Task: estimate the PBEsol result for NiAl (P63/mmc) (remark: doubtful).
Answer: mean Fermi velocity 5.876 10⁵ m/s

Q: What does r2SCAN give for Hf5NbN6 (P-3m1) (biaxial ε∥ = -0.5%, (0001) plane)?
A: The density of states within about 0.4 eV of the Fermi level is 0.303 states/eV per atom, the energy relative to the unstrained cell is 1.031 meV/atom and the mean in-plane stress, positive in tension is -2.528 GPa.

Task: estimate the PBE result for rock salt TiN (Fm-3m) (biaxial ε∥ = -2%, (001) plane).
Answer: volume 9.3 Å³ per atom
As measured, unstrained TiN (Fm-3m) has a volume of 9.49 Å³/atom (diffraction).

Task: estimate the PBEsol result for CaMgSi (Pnma).
Answer: longest distance from Ca to its first shell of neighbours 3.458 Å

Task: estimate the PBEsol result for Mo6PbS8 Chevrel phase (biaxial ε∥ = +2.4%, (0001) plane).
Answer: strain normal to the (0001) plane -1.065 %

Task: estimate the MACE-MPA-0 (machine-learned potential) result for alpha-alane (AlH3) (biaxial ε∥ = -2.4%, (0001) plane).
Answer: lowest optical phonon at the zone centre (negative if imaginary) 329.5 cm⁻¹

Task: estimate the PBE result for RuCo2NiSi8 (R3m) (biaxial ε∥ = -2%, (10-10) plane).
Answer: density of states within about 0.4 eV of the Fermi level 0.327 states/eV per atom, energy relative to the unstrained cell 8.253 meV/atom and mean in-plane stress, positive in tension -4.796 GPa

Task: estimate the SevenNet-0 (machine-learned potential) result for Ba3GeO5 (I4/mcm).
Answer: lowest optical phonon at the zone centre (negative if imaginary) -66.72 cm⁻¹

Task: estimate the PBE result for La3Re2O10 (C2/m).
Answer: spin polarisation near the Fermi level 8.52 % and largest spin moment on one atom 0.238 μB

Q: What does PBEsol give for LuNbS4 (I-4m2) (at 3 GPa)?
A: The volume is 21.4 Å³ per atom.

Q: What does MACE-MPA-0 (machine-learned potential) give for SnSi5C6 (P3m1)?
A: The lowest optical phonon at the zone centre (negative if imaginary) is 82.73 cm⁻¹.

Task: estimate the r2SCAN result for Cr4Sb2O9 (Pbam).
Answer: net moment 0.80 μB per atom